Computed values

Crystal  Space group  Functional  Remark  Highest phonon wavenumber at q = 0 (without LO–TO splitting) [cm⁻¹]  experiment
scandium tin sulfide Sc<sub>3</sub>SnS<sub>6</sub>  R-3  r2SCAN  without LO-TO splitting  361  -
potassium yttrium fluoride K<sub>2</sub>YF<sub>5</sub>  Pnma  r2SCAN  without LO-TO splitting  447  -
Pb4Zr3TiO12  Cm  r2SCAN  without LO-TO splitting  779  -
silver zinc fluoride Ag<sub>2</sub>ZnF<sub>5</sub>  Cc  r2SCAN  has imaginary modes; without LO-TO splitting  506  -
titanium palladium indium antimonide Ti<sub>2</sub>Pd<sub>2</sub>InSb  I-42d  r2SCAN  without LO-TO splitting  242  -
Tb<sub>2</sub>OS<sub>2</sub>  P2<sub>1</sub>/c  r2SCAN  without LO-TO splitting  523  -
K3YF6  P21/c  r2SCAN  without LO-TO splitting  464  -
ordered InTe<sub>0.5</sub>S<sub>2.5</sub>  P1  r2SCAN+rVV10  without LO-TO splitting  374  -
copper aluminum selenide CuAlSe<sub>2</sub>  R3m  r2SCAN  without LO-TO splitting  430  -
Sb<sub>2</sub>Se<sub>2</sub>S  R3m  r2SCAN+rVV10  without LO-TO splitting  256  -
AgMgVO4  I-4  r2SCAN  without LO-TO splitting  859  -
Sr<sub>2</sub>GeP<sub>2</sub>  P2<sub>1</sub>/c  r2SCAN+rVV10  without LO-TO splitting  381  -
ScNbSi2O8  I-4m2  r2SCAN  without LO-TO splitting  1046  -
lanthanum beryllium scandium sulfide La<sub>3</sub>BeScS<sub>7</sub>  P6<sub>3</sub>  r2SCAN  without LO-TO splitting  501  -
PdN<sub>2</sub>F<sub>2</sub>  C2/m  r2SCAN+rVV10  without LO-TO splitting  2403  -
pyrochlore In<sub>2</sub>Ru<sub>2</sub>O<sub>7</sub>  -  r2SCAN  has imaginary modes; without LO-TO splitting  748  -
zinc titanium tin oxide Zn<sub>2</sub>Ti<sub>2</sub>SnO<sub>7</sub>  Cmcm  r2SCAN  has imaginary modes; without LO-TO splitting  809  -
Na<sub>2</sub>Y<sub>2</sub>O(BO<sub>3</sub>)<sub>2</sub>  P2<sub>1</sub>/c  r2SCAN  without LO-TO splitting  1400  -
α′-AlH<sub>3</sub>  -  r2SCAN  without LO-TO splitting  2061  -
strontium zinc tin sulfide Sr<sub>2</sub>ZnSnS<sub>5</sub>  Cmc2<sub>1</sub>  r2SCAN  without LO-TO splitting  351  -
cesium manganese iodide Cs<sub>3</sub>MnI<sub>5</sub>  I4/mcm  r2SCAN+U+rVV10  without LO-TO splitting  203  -
YAG (Y<sub>3</sub>Al<sub>5</sub>O<sub>12</sub>)  -  r2SCAN  without LO-TO splitting  867  highest zone-centre phonon = 857 cm⁻¹ (garnet, powder, 300 K, Raman spectroscopy)
strontium palladium chromium oxide SrPdCr<sub>2</sub>O<sub>8</sub>  P-3  r2SCAN  has imaginary modes; without LO-TO splitting  971  -
calcium germanide Ca<sub>5</sub>Ge<sub>3</sub>  I4/mcm  r2SCAN  without LO-TO splitting  235  -